[DFT (PBEsol)] Co4 Ge3 Ti1 [I4/mmm] (remark: without LO-TO splitting): highest optical phonon frequency at Γ = 278 1/cm
[rVV10] C4H12Ge [Pnma], with the lattice vectors of C4H12Si: mh* (harmonic average over directions) = 2.194 m_e
[r2SCAN meta-GGA] As1 Ir2 S2 Sb1 [P2_1], strained +4.5% in shear between [100] and [010]: E(ε) − E(0) = 9.926 meV atom⁻¹, shear stress component = 4.007 GPa
[CAM-B3LYP] LuNi2TaO6 [R3]: ΘD (elastic) = 467.4 K
[MACE-MPA-0 (machine-learned potential)] HfZrNi8As4 [Cmmm], -1% biaxial strain in the (100) plane: E(ε) − E(0) = 2.240 meV atom⁻¹, avg. in-plane stress (+ = tension) = -2.701 GPa
[r2SCAN meta-GGA] La2 Ni1 O6 Zr1 [R-3], with the lattice vectors of La2NiTiO6: maximum site-projected spin moment = 1.652 μ_B
[MS0] chlorotrifluoromethane [Cmc2_1], under an applied pressure of 3 GPa: me* = 2.45 m_e
[PET-OMat-S+D3(BJ) (machine-learned potential)] C8H6N2S6 [P2_1/c], under an applied pressure of 1 GPa: cell volume per atom = 12.2 Å^3/atom [observed: C8H6N2S6 (P21/c) at ambient pressure: volume 13.60 Å³/atom (150 K, diffraction)]